Simulation summary

CdPb4SeTe4 in R3m / revTPSS / ΔE_f: -0.4 eV atom⁻¹
GeZr3O8 in P-4m2 / r²SCAN (remark: doubtful: it includes the strain energy of another functional's geometry) / ΔE_f: -3.1 eV atom⁻¹
B2 ZrRu in Pm-3m / SCAN / ΔE_f: -0.8 eV atom⁻¹ [experiment: formation enthalpy = -137 kJ/mol (calorimetry)]
SrNbO3 in P4/mbm / GGA-PBEsol / ΔE_f: -3.0 eV atom⁻¹
MnTe2 in Fd-3m / GGA-PBE / ΔE_f: -0.2 eV atom⁻¹ [experiment: MnTe2 (Pa-3): formation enthalpy = -124.7 kJ/mol (powder, 298 K, EMF with liquid electrolyte)]
ordered Li0.5Cs0.5Br in P4/mmm / GGA-PBE / ΔE_f: -1.5 eV atom⁻¹
ZnCd2S2Se in P3m1 / PW91 / ΔE_f: -0.7 eV atom⁻¹
HgMg5S6 in P3m1 / GGA-PBEsol / ΔE_f: -1.2 eV atom⁻¹
CuSb2Au in Cmmm / GGA-PBE / ΔE_f: 0.3 eV atom⁻¹
TiPdGe in P4/nmm / PET-OMat-S (machine-learned potential) / ΔE_f: -0.4 eV atom⁻¹
ordered Sc0.5Ga0.5N in P3m1 / GGA-PBEsol / ΔE_f: -1.1 eV atom⁻¹
ordered ScIn0.5Ga0.5BN3 in C2 / GGA-PBEsol / ΔE_f: -0.7 eV atom⁻¹